Simulation summary

1. V8Cr (space group I4/mmm), (101) surface, 11.1 Å film: HISS calculated VBM–CBM gap 0.0 eV
2. plutonium triiodide (PuI3) (space group Cmcm, No. 63), 2D slab, 2 monolayers: r2SCAN+D3(BJ) calculated VBM–CBM gap 0.2 eV
3. IrSc2O6 (001) surface (space group P42/mnm, No. 136), 4.7 Å thin film: HSEsol+SOC calculated VBM–CBM gap 0.0 eV
4. LiKS (100) surface (space group P4/nmm, No. 129), 4.3 Å thin film: r2SCAN meta-GGA calculated VBM–CBM gap 2.4 eV
5. Hf5S6Se4 (space group C2/m): HISS calculated VBM–CBM gap 1.9 eV; vs observed: HfS1.2Se0.8 (alloy, CdI2-type layered hexagonal, P-3m1): band gap = 1.66 eV (300 K, optical absorption)
6. CdSr2O3 (10-10) surface (space group P-3m1, No. 164), 9.2 Å thin film: HSE06 hybrid DFT calculated VBM–CBM gap 2.7 eV
7. GeSi5C2 (space group P3m1), (11-20) surface, 8.4 Å film: HSEsol calculated VBM–CBM gap 0.3 eV
8. orthorhombic copper germanate, 2D slab, 2 monolayers: LDA+U (remark: not the ground state) calculated VBM–CBM gap 0.9 eV; vs observed: bulk CuGeO3 (Pmma): optical gap = 3.5 eV (roughly, at an unstated temperature, from the absorption edge)